Computed values

crystal & space group & system & observed & theory & atomic volume [Å^3/atom] \\
\hline
tetragonal PbZrO2Se & P4/mmm, No. 123 & - & - & PBEsol & 19 \\
rhombohedral Ti3Nb2C2N3 & R3m, No. 160 & +2.25% equibiaxial strain in (0001) & - & PBE & 11 \\
rhombohedral ZnSiPBi & R3m, No. 160 & - & - & PBE & 25 \\
3C-carborundum & F-43m, No. 216 & - & volume = 10.35 Å³/atom (diffraction) & PBEsol & 10 \\
trigonal WHfS3Se & P3m1, No. 156 & - & - & PBE+D3(BJ) & 20 \\
ferroelectric orthorhombic zirconium(IV) oxide & - & P = 7.5 GPa & ZrO2 (Pca21) at ambient pressure: volume = 11.28 Å³/atom (diffraction) & MACE-MPA-0 (machine-learned potential) & 11 \\
double perovskite cesium sodium indium chloride & - & - & - & PBE & 31 \\
rhombohedral Hf5C2N3 & R-3m, No. 166 & -1.5% equibiaxial strain in (0001) & - & SevenNet-l3i5 (machine-learned potential) & 12 \\
trigonal GeSn2 & P-3m1, No. 164 & P = 3 GPa & - & GFN1-xTB (tight binding) & 29 \\
PbSi3 & P-4m2 & - & - & r2SCAN & 25 \\
GaAlAs2 & P3m1 & - & - & SCAN & 23 \\
orthorhombic Ag3CuCo2Sn2 & Amm2, No. 38 & uniaxially strained by -1.5% along [100] & - & CHGNet 0.3.0 (machine-learned potential) & 17 \\
V2O5 & I4/mmm & at 5 GPa & V2O5 (Pmmn) at ambient pressure: volume = 12.65 Å³/atom (diffraction) & PBE & 15 \\
B2 ScRu & Pm-3m, No. 221 & - & volume = 16.43 Å³/atom (diffraction) & PBE & 17 \\
tetragonal SrRu2As2 & I4/mmm, No. 139 & - & - & PBEsol & 19 \\
orthorhombic PtSn4 & Ccce, No. 68 & +0.5% equibiaxial strain in (001) & unstrained PtSn4 (Ccce): volume = 23.39 Å³/atom (diffraction) & rev-vdW-DF2 & 24 \\